1. rhombohedral Al4C3, -1.5% uniaxial strain along [1-100]: DD-r2SCANH calculated electronic band gap 2.24 eV [experiment: unstrained Al4C3 (R-3m): band gap 3.0 eV (approximate value)]
2. Al4NPAs2 (space group P-42m), -1% biaxial strain in the (001) plane: MS2 volume per atom 18.2 Å³ per atom
3. MoCrLa2O8 (space group C2): TM magnetic moment per atom 0.17 μB per atom
4. Al3WNb2 (space group R-3m): DFT (PBEsol) C33 318.1 GPa, C44 112.2 GPa, directionally averaged bare plasma frequency 3.787 eV, intraband plasma energy for polarisation parallel to the basal plane 3.505 eV, ωp ∥ c 4.294 eV, orientation-averaged ρλ product 14.04 10⁻¹⁶ Ω m²
5. rocksalt ZnO (space group Fm-3m), -0.75% uniaxial strain along [001]: QSGW calculated electronic band gap 3.79 eV [experiment: unstrained ZnO (P63mc): band gap 3.3 eV (298 K)]
6. Be2Mg2SeTe3 (space group P-4m2), on the lattice of Be2Mg2STe3: DFT (PBEsol) (remark: without LO-TO splitting) highest-frequency Γ mode without LO–TO splitting 498 cm^-1
7. BiIn2SbSe4 (space group P2/m), +1.6% biaxial strain in the (001) plane: vdW-DF2 volume per atom 32.9 Å³ per atom
8. GdTeSe2O (space group P4/nmm), on the lattice of LaTeSe2O: r2SCAN meta-GGA minimum optical phonon frequency ω_min at the Γ point (imaginary modes negative) 32.73 cm^-1
9. CdAlAsS (space group R3m): r2SCAN meta-GGA mass density 4.288 g/cm³, average nearest-neighbor distance 2.400 Å, a 4.056 Å, lattice constant c 20.09 Å, mean Al-site bond distance (CN = 4) 2.416 Å
10. Hg3AuCa (space group I4mm), on the lattice of CaAuZn3: HSE06 hybrid DFT calculated electronic band gap 0.00 eV
11. Sb2Se2Te (space group R3m), -3% uniaxial strain along [0001]: DFT-LDA volume per atom 27.1 Å³ per atom [experiment: unstrained Sb2Se2Te (R3m): volume 28.79 Å³/atom (diffraction)]
12. NiPtSi (space group P3m1), +3.6% uniaxial strain along [1-100], other dimensions held: r2SCAN+SOC electronic density of states near the Fermi level (within about 0.2 eV) 0.394 states/eV per atom, elastic strain energy 15.56 meV per atom, uniaxial tensile stress (negative in compression) 9.898 GPa
13. GeCu2O4 (space group Fddd), +2% biaxial strain in the (110) plane: CHGNet 0.3.0 (machine-learned potential) (remark: without LO-TO splitting) highest-frequency Γ mode without LO–TO splitting 654 cm^-1
14. Ga2InAl2As5 (space group Cm), +2.4% biaxial strain in the (010) plane: PET-OMAD-S+D3(BJ) (machine-learned potential) minimum optical phonon frequency ω_min at the Γ point (imaginary modes negative) 48.28 cm^-1
15. ScRhNiCd (space group F-43m): PET-OMat-S (machine-learned potential) bulk elastic modulus 125 GPa
16. RhLiS2 (space group P-3m1): r2SCAN meta-GGA mass density 4.597 g/cm³, average nearest-neighbor distance 2.452 Å, a 3.562 Å, lattice constant c 5.718 Å, mean Li-site bond distance (CN = 8) 2.685 Å